GGA-PBEsol predicts that substitutional barium on the yttrium site in rhombohedral YAlO3 (space group R-3c) (25% Ba) has a total spin moment ms of the cell of 0.986 μB and a largest on-site spin moment of 0.144 μB.
GGA-PBE gives a neutral Sn vacancy (site 2 of 2) in Sn3Si4Ge7 (space group I-4m2) (28-atom cell, from the pure elements) (remark: doubtful) a formation enthalpy of 2.22 eV.
GGA-PBE predicts that the (11-20) surface of Mo2C (space group P-3m1) (6.1 Å film) has a density of electronic states g(E) within roughly 0.2 eV on either side of the Fermi level of 0.920 states/eV per atom.
r²SCAN gives the (001) surface of InAs (space group Pa-3) (7.4 Å film) (remark: doubtful: the cells may differ in a second way, such as a distortion that only some of them made, so their differences needn't come from the stated change) a calculated lowest direct band-gap energy E_dir of 1.416 eV. In the lab, bulk InAs (F-43m) shows a band gap of 0.36 eV.
SevenNet-0+D3(BJ) (machine-learned potential) predicts that ScBiAl2O6 (space group P42/mcm) has an average volume per atom of 10.2 Å³ per atom.
GGA-PBEsol gives substitutional gold on the palladium site in tetragonal RuPd2NiGe2 (space group P-4m2) (1 in 8) a unit-cell edge length a of 3.663 Å, a c-axis lattice parameter of 6.382 Å, an average distance from the impurity site to the 13 nearest atoms of 2.909 Å and an atomic volume change ΔΩ/Ω0 of 1.079 %.
GGA-PBEsol gives a (110)-oriented cubic AlN surface (space group F-43m) (7.7 Å film) a mean NN distance of 1.843 Å, a z_max − z_min of the slab's atomic positions of 6.175 Å and a shortest nearest-neighbor distance of 1.787 Å.
PBE+D3(BJ) predicts that substitutional germanium on the gallium site in trigonal In3GaSe3S (space group P3m1) (1 in 4) has a substitutional energy of 1.33 eV.
PBE+D3(BJ) predicts that hexagonal ReSTe (space group P63mc) (remark: without LO-TO splitting) has a highest optical phonon frequency at Γ of 379 cm-1.
EAM (force field) predicts that the (11-20) surface of CoFe (space group R-3m) (3.8 Å film) has a surface energy of 2.04 J m⁻².
RPBE gives substitutional oxygen on the nitrogen site in hexagonal MoN (space group P63/mmc) (25% O) a density of electronic states g(E) within roughly 0.4 eV on either side of the Fermi level of 0.599 states/eV per atom.
PET-OMat-S (machine-learned potential) gives double perovskite Cs2InBiCl6 a formation enthalpy of -1.59 eV per atom.
BLYP+D3 predicts that In substituting for Ge (site 3 of 5) in Ge5SiN8 (space group Pm) (20% In) (remark: doubtful: the moment doesn't fit the electron count, so bands are partly filled on this k-mesh) has a calculated largest gap near EF of 1.480 eV and a calculated HOMO-LUMO gap of 0.000 eV.
GGA-PBEsol predicts that substitutional germanium on the phosphorus site (8-fold site) in monoclinic Sr3P4 (space group Cc) (1 in 16) has a substitutional energy of 1.12 eV.
HSE06 gives trigonal Li3Cl2Br (space group P3m1) a calculated largest gap near EF of 6.259 eV and a calculated HOMO-LUMO gap of 6.259 eV.
PET-OMAD-S (machine-learned potential) predicts that B2 RuAl has an average volume per atom of 13.2 Å³ per atom. In the lab, RuAl (Pm-3m) shows a volume of 13.39 Å³/atom (diffraction).
r²SCAN gives CaN2 (space group I4/mmm) an average volume per atom of 12.7 Å³ per atom.
r²SCAN gives a (010)-oriented monoclinic HgPb2Sn surface (space group Cm) (5.1 Å film) a density of states at the Fermi level of 0.401 states/eV per atom.
HSE06@PBE gives a (010)-oriented orthorhombic Ta2O5 surface (space group Pmmn) (13.1 Å film) an E_vac − E_CBM of 3.91 eV. In experiments on Ta2O5 (phase not stated), the electron affinity is 3.3 eV.
GGA-PBE gives rhombohedral Sc2GaAlO6 (space group R3) a unit-cell edge length a of 5.163 Å and a c-axis lattice parameter of 13.67 Å.
GGA-PBEsol gives an ultrathin sheet of monoclinic HfSSe (space group P2/m) (1 layer) a calculated energy gap of 0.49 eV.
GGA-PBE predicts that a (010)-oriented monoclinic TiIrO4 surface (space group P21/c) (4.8 Å film) has a work function of 6.03 eV.
HSE03 gives a (010)-oriented monoclinic In3Al2PAs4 surface (space group Cm) (4.2 Å film) a calculated lowest direct band-gap energy E_dir of 2.357 eV.
GGA-PBE gives a (010)-oriented orthorhombic HfPtSi surface (space group Pnma) (5.8 Å film) a work function of 4.63 eV.
GGA-PBEsol gives the (001) surface of tetragonal LaC2 (space group I4/mmm) (13.1 Å film) a surface energy of 0.89 J m⁻².
GGA-PBEsol predicts that a (010)-oriented orthorhombic ScInAlN3 surface (space group Imm2) (4.5 Å film) has an ionization potential of 4.38 eV.
GGA-PBEsol predicts that a neutral silicon antisite on the cobalt site in tetragonal HfCoNiSi2 (space group I-4m2) (25-atom cell) has an average displacement of first-nearest-neighbor atoms away from the defect site of 0.141 Å and a max. displacement of host atoms of 0.142 Å.
GGA-PBEsol predicts that the neutral aluminum vacancy in trigonal ordered In0.5Al0.5N (space group P3m1) (under +1.6% of biaxial strain in the (0001) plane (on the ordered crystal's own axes), 36-atom cell) has an average displacement of first-nearest-neighbor atoms away from the defect site of 0.412 Å and a max. displacement of host atoms of 0.448 Å.
MS2 predicts that substitutional carbon on the nitrogen site (site 6 of 6) in trigonal YAlN2 (space group P3m1) (16.7% C) has a total spin moment ms of the cell of 1 μB and a largest on-site spin moment of 0.205 μB.
GGA-PBE gives the (110) surface of Ba2AgSb (space group Fm-3m) (14.8 Å film) a surface energy of 0.42 J m⁻².
GGA-PBE predicts that a (10-10)-oriented rhombohedral AgHF2 surface (space group R-3m) (6.7 Å film) has a z_max − z_min of the slab's atomic positions of 7.299 Å and a shortest nearest-neighbor distance of 1.044 Å.
GGA-PBEsol gives the (100) surface of InGa2PAs2 (space group Imm2) (4.1 Å film) an E_vac − E_CBM of 3.68 eV.